Calculated properties

- rhombohedral SrCdO2 (space group R-3m, no. 166): DFT (PBEsol) electron effective mass 0.26 mₑ
- rhombohedral BaPtF6 (space group R-3m, no. 166): optPBE-vdW elastic stiffness c33 115.7 GPa, elastic stiffness c44 19.41 GPa, polycrystalline Poisson's ratio ν (Hill average) 0.312, vL (polycrystal) 3.749 km/s, aggregate shear-wave velocity VS 1.958 km/s, ΘD (elastic) 263.4 K
- tetragonal Ta2VMoGa2 (space group P-4m2, no. 115): hybrid DFT (HSE06) D(E) averaged from about 0.2 eV below to about 0.2 eV above EF 0.264 states/eV per atom
- V2MoCr (space group Cmmm): vdW-DF2 average volume per atom 14.2 Å^3/atom
- monoclinic Ti10CdIn (space group C2/m, no. 12), uniaxial strain ε = -1% along [100]: HSE12 average volume per atom 17.7 Å^3/atom
- Al2TaC3 (space group P-3m1), -1% biaxial strain in the (10-10) plane: hybrid DFT (HSE06) average volume per atom 10.1 Å^3/atom
- monoclinic ordered HfS0.5Se1.5 (space group C2/m, no. 12): rVV10 lowest zone-center optical phonon frequency (negative if imaginary) 40.23 cm⁻¹
- orthorhombic TaV2Ge6 (space group C222, no. 21): DFT (r2SCAN) electron-phonon mass enhancement parameter λ 0.790, electronic mean free path ℓ at room temperature 3.289 nm
- tetragonal Y2Ag (space group I4/mcm, no. 140): rev-vdW-DF2 D(E) averaged from about 0.2 eV below to about 0.2 eV above EF 1.904 states/eV per atom
- MgHg3Te4 (space group P-4m2): DFT (PBEsol) calculated energy gap 0.00 eV
- monoclinic CaTaNbO6 (space group Cm, no. 8): AM05 calculated smallest direct gap 3.700 eV
- tetragonal Sc3ZnGa2 (space group P4/mmm, no. 123): DFT (PBEsol) D(E) averaged from about 0.2 eV below to about 0.2 eV above EF 0.570 states/eV per atom, Hill shear modulus 46.31 GPa, polycrystalline Young's modulus (Hill) 117.6 GPa, elastic stiffness c11 114.2 GPa, elastic stiffness c12 67.67 GPa, elastic stiffness c13 73.37 GPa
- VWCN (space group P3m1): rev-vdW-DF2 calculated energy gap 0.00 eV
- monoclinic SrIn2O4 (space group P2_1/m, no. 11): hybrid DFT (HSE06) average volume per atom 14.7 Å^3/atom [measured: SrIn2O4 (Pnma): volume 13.10 Å³/atom (diffraction)]
- monoclinic Ca4PtPd (space group C2/m, no. 12): DFT (r2SCAN) D(E) averaged from about 0.2 eV below to about 0.2 eV above EF 0.406 states/eV per atom, Hill shear modulus 7.56 GPa, polycrystalline Young's modulus (Hill) 20.42 GPa, polycrystalline Poisson's ratio ν (Hill average) 0.350, vL (polycrystal) 2.888 km/s, aggregate shear-wave velocity VS 1.386 km/s
- Mn2CoZn (space group P4mm), -0.75% biaxial strain in the (100) plane: PET-OMat-S (machine-learned potential) (remark: without LO-TO splitting) highest-frequency Γ mode without LO–TO splitting 243 cm⁻¹
- tetragonal ordered Rb0.5Cs0.5Au2P (space group I-4m2, no. 119): DFT (r2SCAN) average volume per atom 32.9 Å^3/atom
- trigonal HfZrPtTe6 (space group P3m1, no. 156): rVV10 D(E) averaged from about 0.2 eV below to about 0.2 eV above EF 0.304 states/eV per atom, Hill shear modulus 21.17 GPa, polycrystalline Young's modulus (Hill) 52.96 GPa, elastic stiffness c11 88.51 GPa, elastic stiffness c12 24.85 GPa, elastic stiffness c13 18.45 GPa
- tetragonal ordered HgSn0.5Si0.5Sb2 (space group I-4, no. 82): DFT-LDA Hill shear modulus 22.98 GPa, polycrystalline Young's modulus (Hill) 59.94 GPa, elastic stiffness c11 72.53 GPa, elastic stiffness c12 40.49 GPa, elastic stiffness c13 41.13 GPa, elastic stiffness c33 69.22 GPa
- monoclinic Na2LaBiSeS3 (space group Pm, no. 6): DFT (r2SCAN) average volume per atom 25.5 Å^3/atom
- rhombohedral CaYSeS (space group R3m, no. 160), strained +2.4% in shear between [0001] and [1-100]: DFT-LDA D(E) averaged from about 0.2 eV below to about 0.2 eV above EF 0.335 states/eV per atom, mean magnitude of the group velocity on the Fermi surface 6.499 10⁵ m/s, E_strain 2.790 meV atom⁻¹, shear stress 1.713 GPa
- trigonal LaTiBiO6 (space group P312, no. 149): DFT (r2SCAN) crystal density 6.334 g/cm3, average distance from each atom to its closest neighbor 2.043 Å, lattice constant a 5.359 Å, c lattice constant 5.185 Å, mean distance d_avg of the 6 nearest atoms from the Ti site 1.975 Å
- orthorhombic MgVO3 (space group Cmcm, no. 63), (100)-plane biaxial strain: +1.6%, cell clamped out of plane: PBEsol+U magnetic moment per atom 0.20 μ_B/atom
- monoclinic CsKAuSb (space group P2_1/m, no. 11), at a pressure of 2 GPa: DFT (PBEsol) (remark: doubtful) εs 12.0